Q: What does GW (G₀W₀@LDA) give for trigonal ordered In₀.₅Ga₀.₅P (P3m1) (+0.8% (0001) biaxial strain)?
A: The calculated band gap is 0.96 eV.
Experiment gives unstrained In0.5Ga0.5P (alloy, F-43m) a band gap of 1.9 eV (295 K).